Cd4SeTe3 (P4/mmm, no. 123); DFT (PBEsol); incompressibility: 59 GPa
NbTiReWS8 (Pmm2, no. 25); GFN1-xTB (tight binding) (remark: doubtful: it relaxed to a cell whose proportions differ from the given one's by over 8%; without LO-TO splitting); highest Γ-point phonon frequency: 392 1/cm
orthorhombic perovskite YScO3, +4.5% biaxial strain in the (001) plane; MACE-MPA-0 (machine-learned potential); strain energy Es: 41.59 meV per atom; average of the two in-plane principal stresses (tension taken as positive): 11.03 GPa
MnNi2Ge2 (Cmcm, no. 63), -1% biaxial strain in the (100) plane; DFT-LDA (remark: doubtful); N(E) within ~0.2 eV of EF: 1.434 states/eV per atom; strain energy Es: 1.760 meV per atom; average of the two in-plane principal stresses (tension taken as positive): -2.065 GPa
Sr3NbRu2O9 (Cmmm, no. 65), -2% biaxial strain in the (001) plane; revPBE; N(E) within ~0.4 eV of EF: 0.349 states/eV per atom; spin polarization ratio near the Fermi energy: -42.98 %; largest on-site spin moment: 1.069 Bohr magnetons
V4FeAl (P4/mcc, no. 124); DFT (PBE); largest on-site spin moment: 0.000 Bohr magnetons
InGaAlN3 (P3m1); PET-OMat-S (machine-learned potential); Hill-averaged shear modulus GH: 86.96 GPa; Young's modulus E in the Hill approximation: 219.2 GPa; elastic modulus C11: 283.3 GPa; elastic modulus C12: 87.59 GPa; elastic modulus C13: 72.92 GPa; elastic modulus C33: 341.4 GPa
scheelite-type NaO4I, -1.5% biaxial strain in the (001) plane; DFT (PBE); strain energy Es: 1.345 meV per atom; average of the two in-plane principal stresses (tension taken as positive): -0.800 GPa
MgZn3S4 (P-43m, no. 215), -0.5% biaxial strain in the (111) plane; DFT (PBE); strain energy Es: 0.517 meV per atom; average of the two in-plane principal stresses (tension taken as positive): -0.667 GPa
CoNiSi4 (P4/mmm), -1% uniaxial strain along [001]; PET-OMat-S (machine-learned potential); frequency of the lowest Γ-point optical mode (negative values denote imaginary frequencies): 161.2 1/cm
HfSiO4 (F-43m, no. 216), at 1.5 GPa; PET-OMat-S (machine-learned potential); average volume per atom: 23.0 A^3/atom; vs lab value: HfSiO4 (I41/amd) at ambient pressure: volume = 10.73 Å³/atom (diffraction)
HfSnO4 (C2/m, no. 12); DFT (PBE); calculated VBM–CBM gap: 2.56 eV